[PBE] ordered PbW₀.₅Mo₀.₅O₄ (I-4, tetragonal), (100) in-plane biaxial strain of +3%: calculated lowest direct bandgap = 3.116 eV
[SevenNet-0 (machine-learned potential)] ZrSiO₄ (F-43m, cubic): atomic volume = 24.0 Å^3/atom; vs experiment: ZrSiO4 (I41/amd): volume 10.95 Å³/atom (diffraction)
[SevenNet-l3i5 (machine-learned potential)] NbTiCa₂O₆ (P4/mmm, tetragonal) (remark: without LO-TO splitting): maximum zone-center phonon frequency (no LO-TO splitting) = 638 cm⁻¹
[PBE] Li6SiWS8 (P-42m): lattice parameter along the a axis = 6.055 Å, length of lattice vector c = 11.93 Å, ρ = 1.936 g/cm³, mean nearest-neighbor separation = 2.279 Å
[r2SCAN+rVV10] NiBr₂ (R-3m, rhombohedral), +2.4% biaxial strain parallel to (0001), zero out-of-plane strain: calculated energy band gap = 1.71 eV; vs experiment: unstrained NiBr2 (R-3m): band gap 3.5 eV (single crystal, 100 K, photoconductivity)
[PBE+D3(BJ)] ordered InSe₀.₅S₀.₅ (P3m1, trigonal), pressurized to 1.5 GPa: volume change = -4.491 %
[PBEsol] NbZrPb₂O₆ (P4/mmm, tetragonal): atomic volume = 13.7 Å^3/atom
[GW (G0W0@PBE)] MgZnO2 (P3m1): calculated lowest direct bandgap = 3.090 eV; vs experiment: MgZnO2 (alloy, P63mc): band gap 4.5 eV (film)
[r²SCAN] TiSiO₄ (P4₁22, tetragonal): atomic volume = 20.3 Å^3/atom
[LDA] SnHg₂Se₂Te (I4/mmm, tetragonal): formation energy per atom = -0.16 eV atom⁻¹
[PBE] ordered Sc₀.₂₅Ga₀.₂₅Al₀.₅N (Pm, monoclinic): calculated energy band gap = 3.09 eV
[PBE] L12 Ag₃Au (remark: doubtful: it includes the strain energy of another functional's geometry): total energy with respect to the R-3m structure = -19.66 meV per atom